Mg5VO6 [C2/m] was studied in vdW-DF2, where its magnetic moment equals 0.2 μB per atom.
ScMnPb [P6₃/mmc] was studied in MS-PBEl, where its magnetic moment equals 1.0 μB per atom.
Within DFT (LDA), MnPt5 [Cmmm] is found to have a magnetic moment of 0.7 μB per atom.
Within mBEEF, GdSnN [P4/nmm] (P = 0.5 GPa) is found to have a magnetic moment of 2.2 μB per atom.
NbAgCo₃Ni [R3m] was studied in r2SCAN+SOC, where its magnetic moment equals 0.7 μB per atom.
VMnIrNi [Pmmm] (-1% uniaxial strain parallel to [100]) was studied in optB88-vdW (remark: doubtful), where its magnetic moment equals 0.4 μB per atom.
Within LAK, iron digermanide [I4/mcm] (+2.4% biaxial strain parallel to (110), zero out-of-plane strain) is found to have a magnetic moment of 0.7 μB per atom.
Sr₂Cr₃As₂O₂ [I4̄m2] (P = 8 GPa) was studied in DFT-HSE06, where its magnetic moment equals 0.3 μB per atom.
Within r2SCAN+SOC, TiFeCoSi [F-43m] is found to have a magnetic moment of 0.2 μB per atom. Experiment gives it a saturation moment per atom of 0.3108 μB (magnetometry).
Within LDA+U, pyrochlore Lu₂V₂O₇ is found to have a magnetic moment of 0.2 μB per atom. In experiments on it, the saturation moment per atom is 0.169 μB (pyrochlore, 4.2 K).
BaCoAsO₆ [P312] was studied in PBEsol+SOC, where its magnetic moment equals 0.2 μB per atom.
Within LDA+U, CoNiTe₂O₂ [P4mm] (under biaxial strain of -2.4% in the (001) plane) is found to have a magnetic moment of 0.6 μB per atom.
Within DFT-PBEsol, Mn7Ir [I4/mmm] (remark: doubtful) is found to have a magnetic moment of 0.1 μB per atom.
HfVS₂Se₂ [P2/m] was studied in MS0, where its magnetic moment equals 0.2 μB per atom.
Within optB88-vdW+SOC, Cr₂FeAl [Pmmm] (remark: doubtful: the run may have ended in a false, metastable or unconverged electronic or spin state) is found to have a magnetic moment of 0.0 μB per atom.
Within DFT-HSE06, Y2Mn2FeCoGe4 [C222] is found to have a magnetic moment of 1.2 μB per atom.